| crystal | space group | case | functional | remark | result | measured |
|---|---|---|---|---|---|---|
| TiNb2MoN4 (11-20) surface | P-6m2 | 5.8 Å thick layer | DFT-PBE | - | density of states within about 0.2 eV of the Fermi level 0.693 states/eV per atom | - |
| rhombohedral Bi | R-3m | - | DFT-PBEsol | - | density of states within about 0.2 eV of the Fermi level 0.096 states/eV per atom | - |
| Ag (111) surface | Fm-3m | 7.2 Å thick layer | DFT-PBE | - | density of states within about 0.2 eV of the Fermi level 0.304 states/eV per atom | - |
| HgIn (11-20) surface | R-3m | 11.1 Å thick layer | PBE+D3 | - | density of states within about 0.2 eV of the Fermi level 0.493 states/eV per atom | - |
| InGaP2 (11-20) surface | R-3m | 5.7 Å thick layer | DFT-PBE | - | density of states within about 0.2 eV of the Fermi level 0.799 states/eV per atom | - |
| AgCuAl2 (010) surface | Cm | 4.4 Å thick layer | PBE+D3(BJ) | doubtful | density of states within about 0.2 eV of the Fermi level 0.334 states/eV per atom | - |
| CoSi2 | - | film with its surfaces parallel to the (110) planes, ~8 Å thick, outermost Si replaced by Fe | DFT-PBEsol | - | density of states within about 0.2 eV of the Fermi level 0.915 states/eV per atom; spin polarisation near the Fermi level -18.04 %; largest spin moment on one atom 2.651 μB | - |
| CaCo2P2 | I4/mmm | - | DFT-PBEsol | - | density of states within about 0.2 eV of the Fermi level 0.572 states/eV per atom; spin polarisation near the Fermi level 27.47 %; largest spin moment on one atom 0.516 μB | ordered moment 0.35 μB (single crystal, for Co, 4.2 K, zero-field 59Co NMR) |